Simulation summary

Experimentally, GdPd3 (Pm-3m) has a formation enthalpy of -319 kJ/mol, or -0.826 eV/atom (powder, direct synthesis calorimetry). We ran DFT (PBE) on GdPd3 (Pm-3m, No. 221) and found that its energy of formation is -0.84 eV/atom. Experiment gives CaSO4 (orthorhombic, Cmcm) a formation enthalpy of -1434.1 kJ/mol (298 K). We ran DFT (r2SCAN) on calcium sulfate (P3121, No. 152) (NM calculation) and found that its energy of formation is -2.35 eV/atom.